First-principles data

TiNb$_3$Ru$_4$ [P4/mmm, no. 123], -2.4% equibiaxial strain in (001); GGA-PBE; lattice constant a: 6.209 Å; lattice constant c: 3.240 Å; density: 9.718 g/cm³; mean distance to the nearest neighbour: 2.706 Å; shortest distance from Nb to its first shell of neighbours: 2.729 Å; longest distance from Nb to its first shell of neighbours: 3.240 Å
manganese phosphorus trisulfide (MnPS$_3$) [C2/m, no. 12], -0.75% axial strain in the [010] direction; rev-vdW-DF2; lattice constant a: 6.007 Å; lattice constant b: 10.32 Å; lattice constant c: 6.706 Å; density: 3.047 g/cm³; mean distance to the nearest neighbour: 2.147 Å; shortest distance from P to its first shell of neighbours: 2.042 Å [experimental value: MnPS3 (monoclinic layered, C2/m): a = 6.077, b = 10.55, c = 6.805 Å (powder XRD, on the paper's own axes)]
W$_2$MoN$_3$ [P$\bar{6}$m2, no. 187]; GGA-PBE; lattice constant a: 2.874 Å; lattice constant c: 8.682 Å; density: 13.52 g/cm³; mean distance to the nearest neighbour: 2.177 Å
Sb$_4$Se$_3$Te$_3$ [Pmn2$_1$, no. 31]; PBE+D3(BJ); lattice constant a: 4.114 Å; lattice constant b: 12.11 Å; lattice constant c: 11.58 Å; density: 6.374 g/cm³; mean distance to the nearest neighbour: 2.787 Å; shortest distance from Sb to its first shell of neighbours: 2.643 Å